GGA-PBEsol predicts that ordered Cd0.5Zn0.5Se [P-4m2] (+2% (001) biaxial strain, out-of-plane dimension fixed) has a lowest optical phonon at the zone centre (negative if imaginary) of 55.58 cm⁻¹.
r²SCAN predicts that Zn4SSe2Te [R3m] has a formation energy of -0.77 eV/atom.
r²SCAN predicts that NbSi2C3 [P3m1] has a resistivity times mean free path, ρλ (along c) of 18.19 10⁻¹⁶ Ω m².
SevenNet-l3i5 (machine-learned potential) predicts that V4GaSi [P4/mmm] has a shear modulus (Hill average) of 42.39 GPa, a Young's modulus (Hill average) of 114.8 GPa, an elastic constant C11 of 170.7 GPa, an elastic constant C12 of 129.6 GPa, an elastic constant C13 of 100.2 GPa and an elastic constant C33 of 183.8 GPa.
PET-MAD-S 1.6 (machine-learned potential) gives La3Au3SbAs2H3 [R3] a bulk modulus of 75 GPa.
HSE06 predicts that YScAg3 [Cmcm] has a formation energy of -0.29 eV/atom.
r2SCAN+D3(BJ)-ATM predicts that AuInPd2 [P4mm] (remark: doubtful) has a mean Fermi velocity of 7.863 10⁵ m/s.
r²SCAN gives Fe3Si [Fm-3m] a lowest optical phonon at the zone centre (negative if imaginary) of 242.6 cm⁻¹.
r²SCAN predicts that Zn6SeS5 [P31m] has an energy of mixing from ZnS and ZnSe in the P63mc structure of 3.829 meV/atom.
GGA-PBEsol predicts that Ag2HgPbS2Te2 [Fmm2] has a lowest optical phonon at the zone centre (negative if imaginary) of 28.60 cm⁻¹.
PET-MAD-S 1.6 (machine-learned potential) gives CaBeZnTe3 [P3m1] (remark: without LO-TO splitting) a highest zone-center phonon frequency of 438 cm-1.
GGA-PBEsol gives ordered AlP0.5As0.5 [P3m1] (at 2 GPa) a lowest optical phonon at the zone centre (negative if imaginary) of 78.39 cm⁻¹, a mean lattice thermal conductivity at 300 K of 43.48 W/(m K), a lattice thermal conductivity across the c axis at 300 K of 47.46 W/(m K), a lattice thermal conductivity along the c axis at 300 K of 35.53 W/(m K) and a mean lattice thermal conductivity at 300 K with a single isotope of each element of 43.48 W/(m K).
AM05 gives B2 VRu [Pm-3m] a computed band gap of 0.00 eV. As measured, it has a band gap of 0 eV (CsCl type, a metal, no gap).
PBE0 predicts that AgGaTe2 [C2] has a computed band gap of 1.08 eV. When AgGaTe2 (I-42d) is measured, the band gap is 1.32 eV.
GGA-PBEsol gives Y2VFeO2Se4 [C2/m] a density of states within about 0.4 eV of the Fermi level of 0.718 states/eV per atom, a spin polarisation near the Fermi level of 1.80 %, a shear modulus (Hill average) of 60.92 GPa, a Young's modulus (Hill average) of 153.0 GPa, a highest zone-centre vibration of the computed cell of 497.7 cm⁻¹ and a largest spin moment on one atom of 1.252 μB.
r²SCAN gives PtZnIn [F-43m] a density of states within about 0.2 eV of the Fermi level of 0.382 states/eV per atom, a mean Fermi velocity of 10.67 10⁵ m/s, a Drude plasma energy (mean over directions) of 7.964 eV and a resistivity times mean free path, ρλ (mean over directions) of 9.018 10⁻¹⁶ Ω m².